{"formula": "Ca₃RuFe₂O₉", "sg": "P3̄m1, trigonal", "xc": "r2SCAN meta-GGA", "density ρ [g/cc]": 4.777, "mean nearest-neighbor separation [angstrom]": 2.053, "a-axis length [angstrom]": 5.383, "c [angstrom]": 6.608, "average distance between Ca and its 12 nearest neighbours [angstrom]": 2.693}
{"formula": "Mg₃Ir₂PdIn₃", "sg": "P6̄2m, hexagonal", "xc": "r2SCAN-L", "density of states N(E) averaged over approximately EF ± 0.2 eV [states/eV per atom]": 0.369}
{"formula": "ordered In₀.₅Ga₀.₅S₀.₅Se₀.₅", "case": "Pb_Ga in a sheet, 1 in 9", "xc": "r2SCAN meta-GGA", "remark": "doubtful", "electron affinity (EA) [eV]": 5.1}
{"formula": "TbHg", "sg": "Pm3̄m, cubic", "xc": "DFT (PBEsol)", "volume [Å3/atom]": 25, "experiment": "volume = 24.88 Å³/atom (diffraction)"}
{"formula": "MgZrTa2O8", "sg": "P2", "case": "F substituting for O (site 2 of 4), 1 in 16", "xc": "N12", "cell spin magnetic moment [μ_B]": 1, "maximum spin magnetic moment on a single atom [μ_B]": 0.402}
{"formula": "Cu2SiSe4", "sg": "I-42m", "xc": "r2SCAN meta-GGA", "density of states N(E) averaged over approximately EF ± 0.4 eV [states/eV per atom]": 0.687}
{"formula": "Ag₈Sn₃", "sg": "C2/m, monoclinic", "case": "(100) surface plane, 13.6 Å film", "xc": "HISS", "remark": "doubtful: it includes the strain energy of another functional's geometry", "surface energy [J/m2]": 0.8}
{"formula": "rhombohedral perovskite LAO", "case": "Ni_Al, 25% Ni", "xc": "r2SCAN meta-GGA", "a-axis length [angstrom]": 5.387, "c [angstrom]": 13.14, "⟨dNN⟩ (dopant site, 6-fold coordination) [angstrom]": 1.944, "change in average atomic volume [%]": 0.979}
{"formula": "BaInP", "sg": "Pnma, orthorhombic", "case": "(100) surface plane, 11.4 Å film", "xc": "HSE06 hybrid DFT", "remark": "doubtful: it includes the strain energy of another functional's geometry", "surface energy [J/m2]": 0.8}
{"formula": "YIrZn", "sg": "P31m, trigonal", "case": "Cd_Zn, 1 in 9", "xc": "SCAN+rVV10", "density of states N(E) averaged over approximately EF ± 0.4 eV [states/eV per atom]": 0.432}
{"formula": "Ba₄AuPTeS", "sg": "Pm, monoclinic", "xc": "PET-OMAD-S (machine-learned potential)", "E_form [eV atom⁻¹]": -1.3}
{"formula": "Pt₃Bi₄Te₂", "sg": "P31m, trigonal", "xc": "r2SCAN meta-GGA", "a-axis length [angstrom]": 7.125, "c [angstrom]": 5.531, "density ρ [g/cc]": 11.45, "mean nearest-neighbor separation [angstrom]": 2.723, "separation of the closest pair of atoms [angstrom]": 2.687}
{"formula": "chalcopyrite AgInSe2", "sg": "I-42d", "xc": "evGW@r2SCAN", "calculated maximum gap around the Fermi energy [eV]": 0.508, "calculated E_LUMO − E_HOMO [eV]": 0.508, "experiment": "band gap = 1.24 eV (chalcopyrite, 300 K)"}
{"formula": "ordered InAs₀.₂Sb₀.₈", "sg": "Imm2, orthorhombic", "case": "(100) surface plane, 9.1 Å film", "xc": "DFT (PBEsol)", "electron affinity (EA) [eV]": 3.9}
{"formula": "NaPSe₃", "sg": "P1̄, triclinic", "case": "V_Se (q = 0) (site 1 of 3), 30-atom cell, from the pure elements", "xc": "AM05", "remark": "doubtful: it includes the strain energy of another functional's geometry", "defect formation energy [eV]": 0.9}
{"formula": "AuAg₅Zn₆", "sg": "Cmmm, orthorhombic", "case": "Al_Zn (next to 6 Ag and 2 Au), 1 in 18", "xc": "r2SCAN meta-GGA", "substitution energy [eV]": -0.1}